NaSr3SbO6 (space group R-3c) | r²SCAN | V/N: 15 Å3/atom
Cu₃Sb₄Se₈ (space group Pm) | PBE | V/N: 26 Å3/atom
Na2MoO4 (space group Cmcm) | r²SCAN | V/N: 15 Å3/atom; vs expt.: Na2MoO4 (Fd-3m): volume = 13.50 Å³/atom (298 K, diffraction)
Zn₂BaS₃ (space group Cmcm) | r²SCAN | V/N: 24 Å3/atom
Al₂ScLuO₆ (space group Pmn2₁) | r²SCAN | V/N: 10 Å3/atom
LaZrTaO6 (space group P312) | PBE+D3 | V/N: 14 Å3/atom
AlZrSb (space group P4/nmm) | r2SCAN+rVV10 | V/N: 22 Å3/atom
GaKH₂ (space group Pnma) | r²SCAN | V/N: 18 Å3/atom
BaSrSi2O6 (space group P21) | r²SCAN | V/N: 15 Å3/atom
BiCl3 (space group P-1) | HSE06+D3 | V/N: 28 Å3/atom; vs expt.: BiCl3 (Pna21): volume = 27.58 Å³/atom (diffraction)
Al₆Th₂Tb (space group P6/mmm) | r²SCAN | V/N: 23 Å3/atom
Ni₃K₂S₂ (space group R3̄m) | PBE | V/N: 24 Å3/atom